We ran HSE06@PBE on a sheet of WMoSSe3 in Pm (1 layer) (remark: doubtful) and found that its electron affinity is 3.65 eV.
When monoclinic Si5Ge3SnC in Cm, #8 is calculated with TM, the density of states within about 0.4 eV of the Fermi level is 0.076 states/eV per atom.
We ran GGA-PBEsol on a P substitutional on S (next to 2 S) in monoclinic TlNaS3 in Cm, #8 (1 in every 18 substituted) and found that its substitution energy is 0.18 eV.
We ran SCAN on rutile germanium oxide and found that its volume is 9.4 Å³/atom. As measured, it has a volume of 9.22 Å³/atom (diffraction).
When the (11-20) facet of rhombohedral BiInTe2 in R-3m, #166 (9.0 Å thin film) is calculated with HSE, the calculated smallest direct gap is 0.717 eV.
When the (11-20) facet of trigonal ZrHfSbAs in P-3m1, #164 (7.7 Å thin film) is calculated with GGA-PBEsol, the density of states within about 0.2 eV of the Fermi level is 0.678 states/eV per atom.
When a neutral interstitial H atom in PbCl2-type calcium difluoride (cell size N_atoms = 24) is calculated with HSE (remark: doubtful), the largest spin moment on one atom is 0.611 μB.
When Se substituting for O in CaWO4 in C2/c (1 in 16) is calculated with GGA-PBEsol, the calculated widest gap near the Fermi level is 2.428 eV and the calculated gap between filled and empty levels is 2.428 eV.
We ran r²SCAN+rVV10 on hexagonal SnHf4AsN2 in P-6m2, #187 (remark: doubtful) and found that its density of states within about 0.4 eV of the Fermi level is 0.358 states/eV per atom.
We ran SOGGA on hexagonal InAg2Ca in P6_3/mmc, #194 and found that its density of states within about 0.2 eV of the Fermi level is 0.428 states/eV per atom.
We ran HISS on a sheet of HfTi2Te6 in P-31m (1 layer) and found that its work function is 4.74 eV.
We ran HSE on a neutral S vacancy (next to 4 Cd) in Cd7ZnS2Se6 in Pm (32-atom cell, from the pure elements) and found that its formation energy is 2.95 eV.
We ran r²SCAN+SOC on the (100) facet of tetragonal AgPdZr in I4mm, #107 (8.7 Å thin film) (remark: doubtful: it includes the strain energy of another functional's geometry) and found that its surface energy is 2.04 J/m2.
When tetragonal SnPd2Ti in I4/mmm, #139 is calculated with PBEsol+DMFT, the largest lasting moment of a d shell in the paramagnet is 0.220 μB, the largest instantaneous moment of a d shell is 1.635 μB and the mass enhancement of the quasiparticles is 1.222.
We ran rMS-RPBEl on a neutral Ni-on-Ir antisite in HfIrRhNi in Pmmm (32-atom cell, from the pure elements) (remark: doubtful: it includes the strain energy of another functional's geometry) and found that its formation energy is 0.37 eV.
When a Hf substitutional on Nb in D022 Pd3Nb (1 in every 9 substituted) is calculated with PET-OMAD-S (machine-learned potential), the substitution energy is -1.53 eV.